Calculated properties

GGA-PBEsol gives RbZnBr3 (No. 194) a density of 4.399 g/cm³, a mean distance to the nearest neighbour of 2.816 Å, a lattice constant a of 7.346 Å, a lattice constant c of 6.310 Å and a mean distance from Rb to its 12 nearest neighbours of 3.752 Å.
PET-MAD-S 1.6 (machine-learned potential) gives CuH2(100) (No. 136) (8.3 Å thin film) a surface energy of 0.30 J/m².
PET-MAD-S 1.6 (machine-learned potential) predicts that a neutral sodium-on-palladium antisite in NaPd3O4 (No. 223) (32-atom supercell, elemental reference states) has a defect formation energy of -0.21 eV.
PET-OMat-S (machine-learned potential) predicts that zinc incorporated on the indium sublattice (site 3 of 3) in In3GaAl2N6 (No. 156) (1/9 substitution) has a substitution energy of 0.22 eV.
SevenNet-0 (machine-learned potential) gives HfZr3Al12 (Amm2) an energy of formation of -0.47 eV per atom.
RPBE predicts that niobium incorporated on the tungsten sublattice in WMoO6 (No. 103) (1/4 substitution) (remark: doubtful: the moment doesn't fit the electron count, so bands are partly filled on this k-mesh) has a net spin moment of the cell of 0.512 μB and a largest spin moment on one atom of 0.070 μB.
GGA-PBE gives MoOs (No. 187) (remark: doubtful: it includes the strain energy of another functional's geometry) an energy of formation of 0.10 eV per atom.
As measured, MoC (phase not stated) has a work function of 3.8 eV. GGA-PBE predicts that WC-type molybdenum monocarbide(11-20) (5.8 Å thin film) has a work function of 4.23 eV.
Experiment gives GaTe (C2/m) a band gap of 1.64 eV (single crystal, 295 K, optical absorption). HSE06@PBE predicts that monoclinic GaTe (C2/m) has a calculated band gap of 1.29 eV.
r²SCAN predicts that platinum incorporated on the nickel sublattice (14-fold site) in Mg3Ni20B6 (No. 225) (1/20 substitution) (remark: doubtful) has a density of states within about 0.4 eV of the Fermi level of 0.677 states/eV per atom.
In the lab, PbS (Fm-3m) shows an electron affinity of 4.6 eV (300 K). HSE06 gives a (001)-oriented surface of galena (lead(II) sulfide) (14.8 Å thin film) an electron affinity of 3.32 eV.
GGA-PBE predicts that MgZnO2 (No. 123) has a volume of 9.9 Å³ per atom.